First-principles data

When CdZnIn4O8 (F-43m) (+2% biaxial strain in the (110) plane) is calculated with HSE06@PBE, the calculated E_gap is 2.46 eV.
When Mg2CdZnO4 (Amm2, no. 38) is calculated with r2SCAN meta-GGA, the calculated E_gap is 1.94 eV.
We ran WC on IrAl4 (C2/m, no. 12) (at 10 GPa) and found that its calculated E_gap is 0.00 eV.
We ran HSE06 hybrid DFT on ZrP2S6 (Fdd2, no. 43) and found that its calculated E_gap is 3.05 eV.
When BaZnAsI (Pmm2, no. 25) is calculated with DFT (PBEsol), the calculated E_gap is 0.00 eV.
When Na2CdPb (F-43m) is calculated with PBE+SOC, the calculated E_gap is 0.00 eV.
When IrCo3Si4 (R3, no. 146) (+1% [0001] uniaxial strain) is calculated with r2SCANh, the calculated E_gap is 0.00 eV.
When Ta3NbC2N2 (P3m1, no. 156) (+2% [0001] uniaxial strain) is calculated with DFT (PBE), the calculated E_gap is 0.00 eV.
We ran DFT-LDA on SnMgO2 (Pm, no. 6) (at 1.5 GPa) and found that its calculated E_gap is 0.83 eV.
When a sheet of SnS2 is calculated with HSE06@PBE, the calculated E_gap is 2.43 eV.
When ZrSn2Si3O12 (P1) (on the lattice of ZrTi2Si3O12) is calculated with HSE03, the calculated E_gap is 4.48 eV.
We ran r2SCAN meta-GGA on ordered Ta3Ge0.5Si0.5 (Pm-3, no. 200) ((001) plane strained biaxially by -2%) and found that its calculated E_gap is 0.00 eV.
When HfZrTi2O8 (I-4, no. 82) ((001) plane strained biaxially by +2.4%) is calculated with GW (G₀W₀@PBEsol), the calculated E_gap is 4.71 eV.
When ordered Zn0.25Cd0.75Te (P-43m, no. 215) (-1.2% [110] uniaxial strain) is calculated with HSE03, the calculated E_gap is 1.68 eV.
We ran r2SCAN meta-GGA on MgCd2S2Se (P3m1, no. 156) (-2.4% biaxial strain in (11-20), no Poisson relaxation) and found that its calculated E_gap is 1.69 eV.
When ordered WS0.5Se1.5 (P3m1, no. 156) ((0001) plane strained biaxially by -0.75%) is calculated with GW (G₀W₀@PBE) (remark: doubtful), the calculated E_gap is 1.23 eV.
We ran DFT (PBEsol) on wurtzite AlSb (+1.5% shear, axes [11-20] and [0001]) and found that its calculated E_gap is 0.87 eV. When unstrained AlSb (F-43m) is measured, the band gap is 1.6 eV.
When ZrTaNb2N4 (Pmm2, no. 25) ((001) plane strained biaxially by -3%) is calculated with SCAN, the calculated E_gap is 0.00 eV.
When CdBe4S5 (R3m, no. 160) is calculated with PBE0, the calculated E_gap is 3.61 eV.
We ran PBEsol+D3(BJ) on CdHgAsI (P3m1, no. 156) and found that its calculated E_gap is 0.00 eV.
We ran DFT (PBE) on Ag2TlSe2 (I4/mmm, no. 139) and found that its calculated E_gap is 0.00 eV.
We ran GW (G₀W₀@PBE) on cubic AlP and found that its calculated E_gap is 2.41 eV. Experiment gives AlP (F-43m) a band gap of 2.45 eV (300 K, indirect).
We ran DFT (PBE) on NaLiNb2O6 (R3, no. 146) and found that its calculated E_gap is 3.06 eV.
When YSc2In2N5 (Amm2, no. 38) is calculated with HSE06 hybrid DFT, the calculated E_gap is 1.66 eV.